Simulation summary

Crystal & Symmetry & System & Theory & Remark & Result & experimental value \\
\hline
tetragonal RhHg2 & P4/mmm, #123 & cadmium at the mercury position (Cd(Hg)), 1 in 16 & HSE06 hybrid DFT & - & mean density of states in a window of roughly ±0.4 eV centred on EF 0.285 states/eV per atom & - \\
orthorhombic Sr2CdO3 & Imm2, #44 & gallium at the cadmium position (Ga(Cd)), 1 in 5 & SOGGA & - & computed widest gap in the density of states around EF 1.190 eV; computed energy gap between occupied and unoccupied states 0.000 eV & - \\
Sr6AgCu & P-31c & - & SOGGA & - & mean density of states in a window of roughly ±0.4 eV centred on EF 0.944 states/eV per atom & - \\
orthorhombic MgZnS2 & Pnma, #62 & (001) face, 6.9 Å film & PBEsol+D3(BJ) & - & ionization energy 6.30 eV & - \\
Pd5BiSe & P4/mmm & - & DFT (PBEsol) & - & mean density of states in a window of roughly ±0.4 eV centred on EF 0.613 states/eV per atom & - \\
monoclinic Sr3Pt4Ge2 & C2/m, #12 & - & HSE06 hybrid DFT & doubtful: it includes the strain energy of another functional's geometry & enthalpy of formation -0.90 eV per atom & - \\
rhombohedral Bi4As3 & R-3m, #166 & neutral missing bismuth atom (v(Bi)) (6-fold site), 28-atom cell & GAM & - & mean density of states in a window of roughly ±0.4 eV centred on EF 0.509 states/eV per atom & - \\
trigonal CuSnSb & P3m1, #156 & neutral missing antimony atom (v(Sb)), 27-atom cell, from the pure elements & DFT (PBEsol) & - & ΔEf 1.41 eV & - \\
tetragonal strontium titanium trioxide & - & potassium at the strontium position (K(Sr)), 1 in 8 & HSE06 hybrid DFT & doubtful: the moment doesn't fit the electron count, so bands are partly filled on this k-mesh & computed widest gap in the density of states around EF 3.100 eV; computed energy gap between occupied and unoccupied states 0.000 eV; M_tot per cell 0.500 μB; highest spin magnetic moment among all atomic sites 0.041 μB & SrTiO3 (perovskite, I4/mcm): band gap = 3.25 eV (single crystal, 8 K, time-gated photoluminescence) \\
tetragonal CaZn3Al & I4mm, #107 & (100) face, 8.3 Å film & HSE06 hybrid DFT & - & computed band-gap energy 0.00 eV & - \\
monoclinic Pb3Zn2S2Te3 & Cm, #8 & (010) face, 8.2 Å film & HSE06 hybrid DFT & - & γ_surf 0.23 J m⁻² & - \\
orthorhombic iodine(I) chloride & Cmcm, #63 & selenium at the iodine position (Se(I)), 1 in 16 & r²SCAN+rVV10 & - & M_tot per cell 1 μB; highest spin magnetic moment among all atomic sites 0.532 μB & - \\